Simulation summary

PBEsol gives a (010)-oriented surface of PtNiGeSi (P2_1/m, No. 11) (5.3 Å thick film) (remark: doubtful: the cell's symmetry or starting geometry may have kept it from a lower structure) a work function φ of 4.80 eV.
PBE predicts that a (001)-oriented surface of ZrNb (P2_1/m, No. 11) (22.6 Å thick film) has a work function φ of 3.39 eV.
r2SCAN predicts that a (010)-oriented surface of Ta2WMo2 (Fmmm, No. 69) (4.6 Å thick film) has a work function φ of 4.63 eV.
LDA+SOC gives a (100) film of BaZn2Sn2 (about 7 Å thick) a work function φ of 4.06 eV.
LDA gives a (110)-oriented surface of Au2PbP2 (Cmcm, No. 63) (9.5 Å thick film) a work function φ of 4.70 eV.
PBEsol gives a (101)-oriented surface of Cu2Al3 (I4/mmm, No. 139) (10.9 Å thick film) a work function φ of 4.33 eV.
In the lab, MoN (phase not stated) shows a work function of 5.33 eV (capacitor top electrode material). r2SCAN gives a (10-10)-oriented surface of MoN (molybdenum mononitride) (P6_3/mmc, No. 194) (9.8 Å thick film) a work function φ of 4.81 eV.
LDA gives a (100)-oriented surface of Ta5VC6 (C2/m, No. 12) (6.6 Å thick film) a work function φ of 3.77 eV.
LDA predicts that the (110) surface of AuCu2Sn3 (C2/m) (12.4 Å film) has a work function φ of 4.50 eV.
PBE predicts that a slab cut parallel to the (001) plane of WMo2Si6 (t_film ≈ 10 Å, surface ∥ parent {100}_tet, Ta replacing the outermost Mo) has a work function φ of 4.82 eV.
r²SCAN+SOC predicts that a (11-20)-oriented surface of alpha-molybdenum diboride (P6/mmm, No. 191) (10.6 Å thick film) has a work function φ of 5.30 eV.
Measurements on TaB (Cmcm) find a work function of 2.9 eV. PBE gives a (001)-oriented surface of TaB (tantalum monoboride) (Fm-3m, No. 225) (4.6 Å thick film) a work function φ of 4.57 eV.
In the lab, TiO (phase not stated) shows a work function of 4.7 eV (photoemission spectroscopy). PBEsol gives a (11-20)-oriented surface of TiO (titanium monoxide) (P-6m2, No. 187) (8.4 Å thick film) a work function φ of 3.83 eV.
LDA gives P substituting for S (site 1 of 3) in a sheet of HfZrS3Se (5.56% P) (remark: doubtful: the k-mesh, or the interpolation on it, may be too coarse) a work function φ of 6.31 eV.
r2SCAN gives a (100)-oriented surface of PdNiGe2 (Pmn2_1, No. 31) (3.5 Å thick film) a work function φ of 4.98 eV.
In the lab, Cu (phase not stated) shows a work function of 4.48 eV (approximate, surface state affects value, photoelectric threshold). SCAN predicts that the (0001) surface of hcp Cu (P63/mmc) (8.3 Å film) has a work function φ of 4.93 eV.
PBEsol gives In substituting for Sn in a sheet of PtZrSnSe6 (1 in 4) a work function φ of 5.74 eV.
r2SCAN predicts that a (100)-oriented surface of Zr5C2N3 (C2/m, No. 12) (7.3 Å thick film) has a work function φ of 2.50 eV.
r2SCAN predicts that a (010)-oriented surface of CaZn3O4 (Amm2, No. 38) (7.8 Å thick film) (remark: doubtful: the cell's symmetry or starting geometry may have kept it from a lower structure) has a work function φ of 5.33 eV.
Experimentally, TiTe2 (1T-CdI2 type, P-3m1) has a work function of 5.5 eV ((001) face, very-low-energy electron diffraction). PBE+SOC predicts that a sheet of TiTe2 (R3m) (4 layers) (remark: doubtful) has a work function φ of 5.14 eV.
PBE predicts that a (001)-oriented surface of rock-salt tin carbide (7.1 Å thick film) has a work function φ of 4.24 eV.
PBEsol gives a slab cut parallel to the (001) plane of TiRuSi (~7 Å thick, indexed on the ordered crystal's axes) a work function φ of 3.42 eV.
In the lab, Zr (hcp, P63/mmc) shows a work function of 4.1 eV (298.15 K). PBEsol gives a (11-20)-oriented surface of alpha-zirconium (P6_3/mmc, No. 194) (4.8 Å thick film) a work function φ of 3.35 eV.
PBE gives a (11-20)-oriented surface of TiAl (titanium aluminide) (P-6m2, No. 187) (4.3 Å thick film) a work function φ of 3.86 eV.